Calculated properties

Rb2AuH5 (space group I4mm)
functional: PET-OMAD-S (machine-learned potential)
B0: 12 GPa

orthorhombic Cu3Au (space group Pmmm)
functional: DFT-PBEsol
softest optical mode frequency at q = 0 (negative if unstable): 94.89 cm^-1
electron-phonon coupling constant λ: 0.158
electron mean free path at room temperature: 31.10 nm
measured: Cu3Au (ordered, Pm-3m): electron–phonon coupling constant = 0.13 (4.2 K, ordered (annealed) alloy, point-contact lambda derived from spectra, point-contact spectroscopy)

O1-NiO2, uniaxially strained by +0.75% along [1-100]
functional: rev-vdW-DF2
ΔE vs. the undeformed cell: 0.486 meV atom⁻¹
uniaxial stress (tension positive): 2.318 GPa

tetragonal PbCa3S4 (space group P4/mmm), at 6 GPa
functional: DD-RSH-CAM
calculated VBM–CBM gap: 1.55 eV

rhombohedral AgBa2O2F (space group R-3m)
functional: optB86b-vdW
formation energy from the elements: -2.47 eV/atom

orthorhombic PdCa2O4 (space group Cmmm)
functional: MACE-MPA-0 (machine-learned potential)
arithmetic mean of the Voigt and Reuss shear moduli: 48.55 GPa
Hill Young's modulus EH: 124.3 GPa
VRH Poisson's ratio: 0.280
longitudinal sound velocity vl (polycrystalline): 6.202 km s⁻¹
shear sound speed (polycrystalline): 3.427 km s⁻¹
Debye temperature derived from elastic moduli: 467.5 K

orthorhombic NiPtRu4 (space group Cmmm)
functional: MVS
calculated VBM–CBM gap: 0.00 eV

tetragonal ordered Mo0.25W0.75S3 (space group P4)
functional: DFT (LDA)
remark: doubtful: it includes the strain energy of another functional's geometry
formation energy from the elements: -0.43 eV/atom

monoclinic Sr6S5Te (space group C2/m)
functional: PET-OMAD-S (machine-learned potential)
remark: without LO-TO splitting
highest-frequency Γ mode without LO–TO splitting: 242 cm^-1

orthorhombic HgZnSTe (space group Pmm2)
functional: PET-OMAD-S (machine-learned potential)
softest optical mode frequency at q = 0 (negative if unstable): 16.64 cm^-1

orthorhombic In4Cu2SbPS4 (space group C222)
functional: DFT-PBEsol
arithmetic mean of the Voigt and Reuss shear moduli: 23.71 GPa
Hill Young's modulus EH: 63.46 GPa
VRH Poisson's ratio: 0.339
longitudinal sound velocity vl (polycrystalline): 4.366 km s⁻¹
shear sound speed (polycrystalline): 2.157 km s⁻¹
Debye temperature derived from elastic moduli: 251.5 K

rock-salt TiC (space group Fm-3m), uniaxially strained by +1.5% along [001]
functional: hybrid DFT (HSE06)
V/N: 10.1 Å³ per atom
measured: unstrained TiC (Fm-3m): volume = 10.13 Å³/atom (diffraction)

tetragonal InZnAgMn (space group P4mm), uniaxially strained by -2.25% along [110]
functional: DFT (r2SCAN)
V/N: 16.8 Å³ per atom

rhombohedral CrSbF6 (space group R-3)
functional: TM
formation energy from the elements: -2.54 eV/atom

tetragonal ScFr3F6 (space group I4/m)
functional: HSE06+BSE
binding energy of the first direct exciton: 1.734 eV
lowest dipole-allowed exciton energy: 6.392 eV
n_BSE(589 nm): 1.612

LiTaIrAl (space group F-43m), at 12 GPa
functional: PBEsol+D3(BJ)-ATM
remark: doubtful
static dielectric constant: 30.6

monoclinic PbHf10Si (space group C2/m)
functional: DFT (r2SCAN)
density: 13.06 g/cc
mean NN distance: 2.997 angstrom
length of lattice vector a: 8.695 angstrom
unit-cell edge length b: 8.403 angstrom
c-axis lattice parameter: 7.359 angstrom
lattice angle β of the conventional cell: 107.2 deg

tetragonal ordered ScSb0.5As0.5 (space group P4/mmm)
functional: DFT-PBEsol
V/N: 22.3 Å³ per atom

tetragonal MoNbN (space group P4/nmm)
functional: r²SCAN+SOC
V/N: 12.4 Å³ per atom

tetragonal LaCaS2 (space group P4/mmm)
functional: hybrid DFT (HSE06)
remark: doubtful: it includes the strain energy of another functional's geometry
formation energy from the elements: -2.27 eV/atom

triclinic ordered ZrS0.5Se1.5 (space group P-1)
functional: rVV10
hole eff. mass (directional harmonic avg.): 0.297 m_0

cubic PtLaSb (space group F-43m)
functional: GW (G0W0 from PBE)
calculated lowest direct bandgap: 0.796 eV

Au3In (space group I4/mmm)
functional: DFT (r2SCAN)
softest optical mode frequency at q = 0 (negative if unstable): 39.27 cm^-1

orthorhombic In2ScYN4 (space group Cmmm)
functional: DFT-PBEsol
V/N: 12.7 Å³ per atom